When N₂TiZr (space group R-3m, #166) (+2% biaxial strain in the (0001) plane) is calculated with CHGNet 0.3.0 (machine-learned potential), the V/N is 11.1 Å³/atom.

We ran PET-OMat-S (machine-learned potential) on Al₃GaSc₂Si₄Ta₂ (space group C2, #5) and found that its V/N is 16.5 Å³/atom.

We ran rev-vdW-DF2 on F₄Sn (space group I4/mmm, #139) (-1.6% biaxial strain in the (001) plane) and found that its V/N is 12.9 Å³/atom. As measured, unstrained F4Sn (I4/mmm) has a volume of 13.01 Å³/atom (diffraction).

When Li2VTaO6 (space group R3) is calculated with MACE-MPA-0+D3(BJ) (machine-learned potential), the V/N is 10.6 Å³/atom.

When Al₇Ni (space group P-6m2, #187) is calculated with PBEsol, the V/N is 15.2 Å³/atom.

We ran PBE on Cu₄TiW (space group F-43m, #216) and found that its V/N is 13.3 Å³/atom.

We ran PBE on B₂HgLiSi₂ (space group P-3m1, #164) (at 3 GPa) and found that its V/N is 14.1 Å³/atom.

When CoNi3Si8 (space group Cmmm) (+1.6% uniaxial strain along [010]) is calculated with PET-MAD-S 1.6 (machine-learned potential), the V/N is 12.8 Å³/atom.

We ran LDA on wurtzite CSn (space group P6₃mc, #186) and found that its V/N is 15.8 Å³/atom.

We ran PBE on FeNi₄Pd₂Pt (space group P4mm, #99) and found that its V/N is 12.8 Å³/atom.

When Mg₃O₄Zn (space group P4/mmm, #123) (at 10 GPa) is calculated with PBEsol, the V/N is 9.0 Å³/atom.

When cubic perovskite CoO₃Sr (space group Pm-3m, #221) (-0.8% biaxial strain in the (001) plane) is calculated with PET-OMat-S (machine-learned potential), the V/N is 11.5 Å³/atom. Experiment gives unstrained CoO3Sr (Pm-3m) a volume of 11.23 Å³/atom (diffraction).

When NW (space group P6₃/mmc, #194) is calculated with PBE, the V/N is 10.2 Å³/atom. Experiment gives NW (P-6m2) a volume of 10.23 Å³/atom (diffraction).

We ran MACE-MPA-0 (machine-learned potential) on LiInSnO4 (space group Pmc21) and found that its V/N is 12.1 Å³/atom.

When N₆Nb₅Zr (space group R32, #155) is calculated with PBEsol, the V/N is 10.6 Å³/atom.

We ran LDA on CaNi2Si2 (space group I4/mmm) (at 6 GPa) and found that its V/N is 13.9 Å³/atom.